formula & symmetry & case & lab value & theory & remark & result \\
\hline
hexagonal KBrI$_{2}$ & P6$_{3}$/mmc & - & - & PBEsol & - & formation energy -0.9 eV/atom \\
Sc2GaAlN4 & I-4 & - & - & SCAN & - & volume per atom 13 Å³ per atom \\
trigonal ordered Sn$_{0.375}$Ge$_{0.25}$Si$_{0.375}$ & P3m1 & - & - & HSE06 & - & single-crystal elastic constant C44 34.01 GPa; Poisson's ratio from the Hill-averaged bulk and shear moduli 0.256; hardness (Vickers, empirical estimate) 5.476 GPa; polycrystalline longitudinal sound velocity 4.859 km/s; polycrystalline shear wave velocity 2.783 km/s; elastic Debye temperature θ$_{D}$ 310.9 K \\
rhombohedral Al$_{5}$P$_{2}$AsSb$_{2}$ & R3m & - & - & r2SCAN & without LO-TO splitting & highest Γ-point phonon frequency 442 1/cm \\
tetragonal LaAuGa$_{6}$ & P4/mmm & at 10 GPa & - & r2SCAN+SOC & - & density of states within about 0.2 eV of the Fermi energy 0.236 states/eV per atom \\
CdSnSb2 & I-42d & -1.2% biaxial strain in the (100) plane & - & PET-MAD-S 1.6+D3(BJ) (machine-learned potential) & - & total energy per atom referenced to zero strain 1.731 meV per atom; direction-averaged in-plane stress σ$_{ip}$ (positive for tension) -0.656 GPa \\
trigonal ordered AlP$_{0.5}$As$_{0.5}$ & P3m1 & -2.4% biaxial strain in the (0001) plane & - & PBEsol & - & volume per atom 21 Å³ per atom \\
CuGeAs2 & I-42d & - & - & HSE06 & - & formation energy 0.0 eV/atom \\
tetragonal BaY$_{3}$ & P4/mmm & - & - & BEEF-vdW & - & volume per atom 37 Å³ per atom \\
rock-salt aluminum nitride & - & -3% biaxial strain in the (110) plane, other dimensions held & unstrained AlN (P63mc): electronic permittivity = 4.6; unstrained AlN (wurtzite, P63mc): refractive index = 2.2 (300 K) & PBEsol & - & softest optical mode frequency at q = 0 (negative if unstable) 514.5 1/cm; ⟨ε$_{∞}$⟩ 4.980; orientationally averaged refractive index in the long-wavelength limit 2.232 \\
monoclinic Sn$_{5}$CdS$_{6}$ & C2/m & - & - & PET-OMAD-S (machine-learned potential) & - & arithmetic mean of the Voigt and Reuss shear moduli 21.44 GPa; VRH-averaged elastic modulus E 57.40 GPa; Poisson's ratio from the Hill-averaged bulk and shear moduli 0.338; polycrystalline longitudinal sound velocity 4.032 km/s; polycrystalline shear wave velocity 1.992 km/s; elastic Debye temperature θ$_{D}$ 234.1 K \\
NaAgF2 & P21/m & +2% uniaxial strain along [100] & - & r2SCAN & - & d$_{max}$ from Ag to its first coordination shell 2.894 Å; avg. transverse strain ε$_{T}$ -0.678 % \\
tetragonal BAl$_{4}$As$_{4}$Sb & I$\bar{4}$m2 & +4.5% shear strain between [100] and [001] & - & r2SCAN+SOC & - & total energy per atom referenced to zero strain 7.659 meV per atom; shear stress τ 2.456 GPa \\
hexagonal platinum monoboride (PtB) & P6$_{3}$/mmc & - & volume = 9.91 Å³/atom (diffraction) & SOGGA & - & volume per atom 11 Å³ per atom \\
chalcopyrite AgTlSe$_{2}$ & - & -2.25% biaxial strain in the (100) plane, other dimensions held & - & r2SCAN & - & total energy per atom referenced to zero strain 9.562 meV per atom; direction-averaged in-plane stress σ$_{ip}$ (positive for tension) -2.449 GPa \\
Pd2PtTeS5 & Cm & - & - & r2SCAN+D3(BJ) & - & calculated energy gap 0.0 eV \\